Computed values

At the PBEsol level, FeHf2Ge in Cmcm shows a volume per atom of 16.4 Å^3/atom.
At the MACE-MPA-0 (machine-learned potential) level, Al2La4O in I4/mmm shows a volume per atom of 28.1 Å^3/atom.
At the r2SCAN level, ordered Sc2Te0.5Se2.5 in C2 (+3.6% uniaxial strain parallel to [100]) shows a volume per atom of 25.7 Å^3/atom.
At the LDA level, AlCo4Ti5 in P4/mmm (remark: doubtful: it relaxed to a cell whose proportions differ from the given one's by over 8%) shows a volume per atom of 12.9 Å^3/atom.
At the PBEsol level, CoNi2Cu5 in C2/m shows a volume per atom of 11.0 Å^3/atom.
According to r2SCAN, Zr3O in R-3c ((11-20) in-plane biaxial strain of +2%) has a volume per atom of 18.3 Å^3/atom. Experiment gives unstrained Zr3O (R-3c) a volume of 17.83 Å³/atom (diffraction).
At the r2SCAN level, GaZnAgS3 in Cm ((001) in-plane biaxial strain of +2%) shows a volume per atom of 21.2 Å^3/atom.
At the SOGGA11 level, FeScC2 in Amm2 shows a volume per atom of 10.9 Å^3/atom.
At the PBEsol level, SnPb5S3Te3 in P3m1 (-2.4% uniaxial strain parallel to [0001]) shows a volume per atom of 28.6 Å^3/atom.
At the PBEsol level, Co7Fe in Fm-3m ((001) in-plane biaxial strain of -2%) shows a volume per atom of 10.3 Å^3/atom.
At the SevenNet-l3i5 (machine-learned potential) level, ordered Ag2Sn0.5Si0.5STe2 in Cm (+1.2% uniaxial strain parallel to [010]) (remark: doubtful: it relaxed to a cell whose proportions differ from the given one's by over 8%) shows a volume per atom of 29.0 Å^3/atom.
At the r2SCAN level, MoGeO4 in P-421m shows a volume per atom of 10.4 Å^3/atom.
According to PBEsol, RuMnCaSi2 in I-4m2 (ferromagnetic alignment) has a volume per atom of 16.2 Å^3/atom.
At the MACE-MPA-0 (machine-learned potential) level, Li2RuO3 in Immm shows a volume per atom of 9.1 Å^3/atom.
At the r2SCAN+D3(BJ) level, PtTi2Se6 in C2/m (P = 3 GPa) shows a volume per atom of 20.9 Å^3/atom.
According to PET-OMat-S (machine-learned potential), Ta5PbGe6 in Cmmm has a volume per atom of 19.2 Å^3/atom.